First-principles data

* CsNiO₂ [P1̄, No. 2], pH: 14: a Pourbaix diagram (r2SCAN+U, with tabulated energies of ions and oxides) ΔG_pbx (pH 14, 1.23 V) 0.40 eV per atom, proportion of atoms other than O and H forming aqueous or gaseous species at 1.23 V and pH 14 100 %, volume of oxygen-bearing solid decomposition products relative to the original volume at 1.23 V and pH 14 0.0
* Rb₂FeO₃ [C2/c, No. 15], pH: 14: a Pourbaix diagram (r2SCAN+U, with tabulated energies of ions and oxides) ΔG_pbx (pH 14, 1.23 V) 0.42 eV per atom, proportion of atoms other than O and H forming aqueous or gaseous species at 1.23 V and pH 14 67 %, volume of oxygen-bearing solid decomposition products relative to the original volume at 1.23 V and pH 14 0.2